Task: estimate the PBEsol result for a neutral Ru-site vacancy (V_Ru) in RuCuAl₄ (I422) (24-atom cell).
Answer: mean outward NN displacement Δr around the defect -0.052 Å and largest displacement magnitude among host-lattice atoms 0.075 Å

Q: What does PBE give for the (001) face of face-centered cubic nickel (8.7 Å film)?
A: The electronic density of states near the Fermi level (within about 0.2 eV) is 1.647 states/eV per atom, the spin polarization near E_F is -79.02 % and the highest spin moment of any atom is 0.713 μ_B.

Task: estimate the r²SCAN result for Sb substituting for Be in Be4TeO7 (F-43m) (1 in 16) (remark: doubtful: it includes the strain energy of another functional's geometry).
Answer: ΔE_sub 9.8 eV

Q: What does PBE give for a neutral In-on-Al antisite in In3Al2P5 (Imm2) (30-atom cell)?
A: The mean outward NN displacement Δr around the defect is 0.147 Å and the largest displacement magnitude among host-lattice atoms is 0.151 Å.

Q: What does PBEsol give for the (100) face of Si₃C (Pmn2₁) (6.7 Å film)?
A: The ionization potential is 4.7 eV.

Task: estimate the PBE+D3(BJ) result for neutral antisite Al on the Si sublattice (Al_Si) in SrAl₂Si₂ (P3̄m1) (30-atom cell).
Answer: electronic density of states near the Fermi level (within about 0.4 eV) 0.209 states/eV per atom

Q: What does MACE-MPA-0 (machine-learned potential) give for a neutral Ge-site vacancy (V_Ge) in ordered Ge₀.₅Si₀.₅C (P6̄m2) (36-atom cell, from the pure elements) (remark: doubtful: it includes the strain energy of another functional's geometry)?
A: The defect formation enthalpy ΔH_f is 5.4 eV.

Q: What does r²SCAN give for PtSeTe (P3m1)?
A: The electronic density of states near the Fermi level (within about 0.4 eV) is 0.285 states/eV per atom.

Task: estimate the HSEsol result for the (100) surface of BaScO2I (Cmcm) (9.1 Å film).
Answer: calculated band gap E_g 1.5 eV

Q: What does r2SCAN+D3(BJ) give for a 2D sheet of hexagonal gallium telluride (2 layers)?
A: The average nearest-neighbour interatomic distance is 2.547 Å and the thickness excluding van der Waals radii is 13.45 Å.

Task: estimate the PBEsol result for a (10-10) film of GaP (about 10 Å thick).
Answer: ionization potential 5.2 eV

Q: What does PBEsol give for Te-site Bi (Bi_Te) in Ca₃CTe (Pm3̄m) (1 in 7) (remark: doubtful: it includes the strain energy of another functional's geometry)?
A: The ΔE_sub is 0.6 eV.

Q: What does PBE give for CsPbBr2Cl (P4/mmm)?
A: The directionally averaged hole effective mass (harmonic mean) is 0.195 m_e, the shear modulus (VRH average) is 8.40 GPa, the Hill Young's modulus E_H is 22.05 GPa, the highest phonon frequency at q = 0 for the cell used in the calculation is 98.96 cm^-1, the isotropic Poisson ratio (VRH) is 0.313 and the speed of sound (longitudinal, polycrystalline) is 2.683 km s⁻¹.

Q: What does PBEsol give for the (100) face of TaMnSi₄ (C2/m) (3.9 Å film) (remark: doubtful: it includes the strain energy of another functional's geometry)?
A: The specific surface energy is 2.1 J/m2.

Task: estimate the r²SCAN result for the (100) face of rutile-type zirconia (P4₂/mnm) (4.9 Å film) (remark: doubtful: it includes the strain energy of another functional's geometry).
Answer: specific surface energy 1.3 J/m2
When ZrO2 (phase not stated) is measured, the mean surface energy is 0.6 J/m².

Task: estimate the PET-MAD-S 1.6 (machine-learned potential) result for Mo2N (R-3m).
Answer: cell volume per atom 12 A^3/atom
As measured, Mo2N (I41/amd) has a volume of 11.76 Å³/atom (diffraction).

Q: What does LDA give for the (112̄0) face of titanium (P6/mmm) (4.6 Å film)?
A: The work function Φ is 3.9 eV.
As measured, Ti (hcp, P63/mmc) has a work function of 4.33 eV.

Q: What does PBEsol give for Hf-site W (W_Hf) in HfTiTa₂Nb₂C₆ (P3m1) (1 in 4)?
A: The electronic density of states near the Fermi level (within about 0.4 eV) is 0.326 states/eV per atom.

Q: What does r²SCAN give for fcc aluminum?
A: The cell volume per atom is 16 A^3/atom.
Experimentally, it has a volume of 16.41 Å³/atom (diffraction).

Q: What does revPBE give for neutral N at an interstitial site (Nᵢ) in face-centered cubic palladium (27-atom cell) (remark: doubtful)?
A: The electronic density of states near the Fermi level (within about 0.4 eV) is 1.343 states/eV per atom.

Task: estimate the PBE result for the (0001) surface of 4H-Ag (P63/mmc) (11.7 Å film).
Answer: electronic density of states near the Fermi level (within about 0.2 eV) 0.285 states/eV per atom

Task: estimate the PBE result for Ga-site Ge (Ge_Ga) in Cr₃Ga (Pm3̄n) (12.5% Ge).
Answer: electronic density of states near the Fermi level (within about 0.4 eV) 0.662 states/eV per atom

Q: What does PET-OMat-S (machine-learned potential) give for the (001) face of trirutile-type magnesium tantalate (9.2 Å film)?
A: The specific surface energy is 1.8 J/m2.

Task: estimate the PBEsol result for the (100) surface of In2GaAs3 (I-4m2) (8.4 Å film).
Answer: calculated band gap E_g 0.8 eV